DFT-LDA run on TaSbO5 [Pm], -1.6% biaxial strain in the (100) plane finished: theoretical band gap = 1.7 eV
PET-OMat-S (machine-learned potential) run on Hg2Cd3S2Se3 [R3m, rhombohedral] finished: shear modulus (Hill average) = 15.35 GPa, Young's modulus (Hill average) = 41.41 GPa, Poisson's ratio (Hill average) = 0.349, longitudinal speed of sound in a polycrystal = 3.316 km/s, transverse speed of sound in a polycrystal = 1.598 km/s, elastic Debye temperature = 174.7 K
SCAN run on GaAl2N3 [P3m1, trigonal] finished: electron effective mass = 0.30 m_e
GGA-PBEsol run on Li2TaNbO6 [Fm-3m, cubic], at 5 GPa (remark: doubtful) finished: electron effective mass = 0.39 m_e
r²SCAN run on NbMoRuCo [Pmmm, orthorhombic], +1% biaxial strain in the (100) plane finished: density of states within about 0.2 eV of the Fermi level = 0.982 states/eV per atom, mean Fermi velocity = 4.734 10⁵ m/s
MACE-MPA-0 (machine-learned potential) run on Zn2HfSnO6 [R3, rhombohedral] finished: bulk modulus = 131 GPa
DFT-LDA run on Al2TeSe [R3m, rhombohedral] finished: formation energy = -0.5 eV/atom
GGA-PBE run on CoNiSi4 [P4/mmm, tetragonal], -1.5% uniaxial strain along [100] finished: density of states within about 0.2 eV of the Fermi level = 0.199 states/eV per atom, energy relative to the unstrained cell = 1.831 meV/atom, uniaxial stress, positive in tension = -2.774 GPa
r²SCAN run on Ag3Zn3CdSn [Pmm2, orthorhombic], +0.8% biaxial strain in the (100) plane (remark: doubtful: the k-mesh, or the interpolation on it, may be too coarse) finished: density of states within about 0.2 eV of the Fermi level = 0.274 states/eV per atom
GGA-PBEsol run on SnGe2Si3N8 [C2, monoclinic] finished: lowest optical phonon at the zone centre (negative if imaginary) = 128.5 cm⁻¹, mean electronic relative permittivity = 5.416, long-wavelength refractive index (mean over directions) = 2.327
GGA-PBE run on NbWS4, freestanding sheet, +3.6% biaxial strain in its plane finished: theoretical band gap = 0.0 eV
PET-MAD-S 1.6 (machine-learned potential) run on KPbIClBr [Pmmm] finished: volume = 42 Å³/atom
DFT-LDA run on PbSe, freestanding sheet, -1% uniaxial strain in its plane, at right angles to a shortest lattice vector finished: ionization potential = 4.5 eV
HSE run on m-ZrO2 finished: theoretical band gap = 5.2 eV [measured: band gap 5.5 eV]
GGA-PBEsol run on TlScF4 [P4/mmm, tetragonal], +3% uniaxial strain along [001], other dimensions held (remark: without LO-TO splitting) finished: highest zone-center phonon = 512 cm-1
GGA-PBEsol run on Ga4PAsSb2 [Pm, monoclinic], +1.2% uniaxial strain along [100] finished: theoretical band gap = 0.0 eV
PBE+D3(BJ) run on rutile GeO2 [P42/mnm, tetragonal] finished: formation energy = -1.7 eV/atom [measured: formation enthalpy -580.2 kJ/mol (crII, 298.15 K)]
GGA-PBEsol run on KClF2 [R-3m, rhombohedral] finished: formation energy = -1.7 eV/atom
PBE+D3(BJ) run on GeSSe [P3m1] finished: formation energy = -0.2 eV/atom
mBJ run on Mg2TiSiO6 [R-3, rhombohedral], R-3 order with 100% unlike pairs (remark: doubtful) finished: hole mass (harmonic mean over directions) = 3.528 m_e
PBE+U run on EuNi4Cd2 [I4/mcm] finished: lattice constant a = 7.895 Å, lattice constant c = 7.880 Å
DFT-LDA run on Sr4As2O [I4/mmm, tetragonal] finished: volume = 26 Å³/atom
GGA-PBE run on Sn2PbTe3 [P-3m1, trigonal] finished: density = 6.831 g/cm³, mean distance to the nearest neighbour = 3.212 Å, lattice constant a = 4.558 Å, lattice constant c = 11.18 Å, mean distance from the Pb site to its 6 nearest neighbours = 3.270 Å
DFT-LDA run on TiWO5 [I4mm, tetragonal], at 1.5 GPa finished: volume = 17 Å³/atom
GGA-PBE run on CoNiSnSi [P4mm, tetragonal] finished: volume = 14 Å³/atom
DFT-LDA run on Pt3Cd3ZnSn [Pmm2] finished: formation energy = -0.2 eV/atom
GGA-PBEsol run on Ga3As2Sb [P3m1, trigonal], on the lattice of In3As2Sb finished: elastic constant C33 = 57.45 GPa, elastic constant C44 = 24.47 GPa, Poisson's ratio (Hill average) = 0.034, longitudinal speed of sound in a polycrystal = 3.456 km/s, transverse speed of sound in a polycrystal = 2.400 km/s, elastic Debye temperature = 249.0 K
PBE+D3(BJ) run on 2H-WSSe [P63mc], +1% biaxial strain in the (0001) plane finished: lattice constant a = 3.247 Å, lattice constant c = 12.39 Å, density = 8.652 g/cm³, mean distance to the nearest neighbour = 2.458 Å, shortest distance from S to its first shell of neighbours = 2.419 Å, longest distance from S to its first shell of neighbours = 2.419 Å
GGA-PBE run on NaNdS2 [R-3m, rhombohedral] finished: lowest optical phonon at the zone centre (negative if imaginary) = 108.8 cm⁻¹
GFN1-xTB (tight binding) run on Mo2S3Se [C2/m, monoclinic], +0.8% biaxial strain in the (100) plane finished: hole mass (harmonic mean over directions) = 1.255 m_e
r²SCAN run on Pb3HfNb2O9 [Cmmm], +1.2% biaxial strain in the (001) plane finished: longest distance from Hf to its first shell of neighbours = 2.092 Å, strain normal to the (001) plane = -0.731 %
vdW-DF-cx run on CaZrPd4Bi2 [R-3m, rhombohedral], at 4 GPa finished: density of states within about 0.2 eV of the Fermi level = 0.252 states/eV per atom